Calculated properties

| Crystal | Symmetry | Case | Method | Remark | Electron work function [eV] | measured |
|---|---|---|---|---|---|---|
| Li2Ga | Cmcm | (010) facet, d_slab = 14.0 Å | DFT (LDA) | - | 3.68 | - |
| Cd3S2Se | P-3m1 | (11-20) facet, d_slab = 5.8 Å | DFT-PBEsol | - | 4.99 | - |
| TaNbAsP | Imm2 | (010) facet, d_slab = 5.1 Å | DFT-PBE | - | 4.52 | - |
| Mo3WTe8 | - | sheet | rSCAN | - | 4.65 | - |
| Ca2N | R-3m | (11-20) facet, d_slab = 5.3 Å | DFT (LDA) | - | 2.36 | Ca2N (R-3m): work function 3.5 eV (photoemission) |
| TaP | P-6m2 | (11-20) surface, 9.9 Å film | RPBE | - | 3.99 | - |
| MnPS3 | C2/m | sheet, 2 layers | rev-vdW-DF2 | not the ground state | 5.42 | MnPS3 (layered MPS3 structure, C2/m): work function 5.45 eV (few layers, 13 layers, (001) face, ARPES secondary electron cutoff) |
| Nb2CN | Imm2 | (100) facet, d_slab = 7.5 Å | DFT-PBEsol | - | 3.62 | - |
| Hf2Zr3N5 | Immm | (010) facet, d_slab = 6.8 Å | DFT-PBE | - | 2.16 | - |
| Mn2Sb | P4/nmm | (100) facet, d_slab = 7.7 Å | DFT-PBEsol | not the ground state | 4.32 | - |
| Si3C2Ge | Imm2 | (100) surface, 4.8 Å film | DFT-PBEsol | - | 5.20 | - |
| hcp Ni | P63/mmc | (11-20) surface, 7.5 Å film | DFT-PBE | - | 4.43 | Ni (Fm-3m): work function 5.35 eV |
| orthorhombic Mo2NiB2 | - | (010) facet, d_slab = 9.0 Å | DFT-PBE | - | 5.10 | - |
| TaNbP2 | Cm | (010) facet, d_slab = 5.0 Å | r2SCAN+rVV10 | - | 4.76 | - |
| Sr2Pt2Cd | Immm | (100) facet, d_slab = 6.8 Å | DFT-PBEsol | - | 3.19 | - |
| NbWTe4 | - | sheet | DFT-PBE | doubtful | 4.95 | - |